First-principles data

* barium bismuth aluminum selenide Ba₂BiAlSe₅ [Pnma]: Meep, on r2SCAN with the gap of HSE06 wire-grid extinction ratio at 248 nm 32.7 dB, wire-grid transmittance at 248 nm 45 %
* Ag₂GaBTe₄ [I-4], (110) face: DFT (r2SCAN) (remark: perhaps lowered by a distortion) surface energy 0.51 J/m2
* KOH [Cmc2₁]: r2SCAN+rVV10 volume 13.2 Å³/atom [lab value: KOH (P21/c): volume 14.04 Å³/atom (diffraction)]
* Ga4SnTe9 [P4], temperature: 600, bands: hse06, carriers: electrons, doping: 19: AMSET without the carriers' screening of phonons (r2SCAN's bands fitted to HSE06's, with spin-orbit coupling) Seebeck coefficient with 10¹⁹ electrons per cm³ at 600 K by AMSET -252 μV/K, peak power factor with electrons at 600 K by AMSET 11.5 μW/(cm K²), peak power factor with electrons at 600 K by AMSET along the best axis 16.9 μW/(cm K²), ratio of the best axis's peak power factor with electrons at 600 K by AMSET to the worst axis's at that doping 2.0, peak figure of merit with electrons at 600 K for an assumed lattice 0.49
* zinc manganese oxide ZnMn₃O₄ [I-42m]: r2SCAN+U magnetic moment 0.00 μB/atom
* Ba₃LaAlGeO₈ [Pc]: DFT (r2SCAN) volume 16.2 Å³/atom
* Hf₂SeS₂ [P3m1]: vdW-DF-cx formation energy -1.46 eV/atom
* mercury iridium oxide Hg₃IrO₆ [R-3]: DFT (r2SCAN) volume 15.1 Å³/atom
* CaGdTiTaO₇ [Imma]: DFT (r2SCAN) calculated band gap 3.40 eV
* Mg3Zr12N16 [Im-3m]: DFT (r2SCAN) formation energy -1.80 eV/atom
* CdS2 [P63/mmc], (0001) surface: r2SCAN+D4 ionization potential 5.31 eV
* BiGeC₂NH₈S₄ [P2₁]: r2SCAN+rVV10 density 3.25 g/cm³, energy above competing phases 24 meV/atom, cohesive energy 3.72 eV/atom
* Co₂Ni intermetallic [Pnma]: DFT (r2SCAN) volume 10.7 Å³/atom
* GeC₃F [P-3m1]: DFT (r2SCAN) magnetic moment 0.00 μB/atom
* hafnium tungsten nitride HfWN₃ [R-3]: DFT-PBEsol calculated band gap 0.00 eV
* sodium cobalt oxide NaCoO₂ [Pna2₁]: r2SCAN+U largest atomic moment 2.74 μB, magnetisation 0.00 T, lead of parallel spins over the best other order -180 meV per magnetic atom